Calculated properties

Compound, Space group, Functional, Remark, Volume per atom [Å³/atom], experiment
SrCO3, P21/m, r2SCAN meta-GGA, -, 13.4, SrCO3 (Pnma): volume = 12.84 Å³/atom (diffraction)
Ag₈Cr, No. 139, PET-OMat-S (machine-learned potential), -, 17.7, -
MoKCs₂BrCl₅, No. 107, DFT-LDA, -, 28.6, -
Al₃PdCa₃Ge₂, No. 189, MACE-MPA-0 (machine-learned potential), -, 20.8, -
Au₃Hf₂, No. 129, PET-OMat-S (machine-learned potential), -, 19.0, -
Sb₂STe₂, No. 166, DFT-LDA, -, 28.0, -
Ga₃Mo₃B, No. 44, SevenNet-0 (machine-learned potential), doubtful: it relaxed to a cell whose proportions differ from the given one's by over 8%, 14.1, -
Y₄TeS₃, No. 65, PET-MAD-S 1.6 (machine-learned potential), -, 23.1, -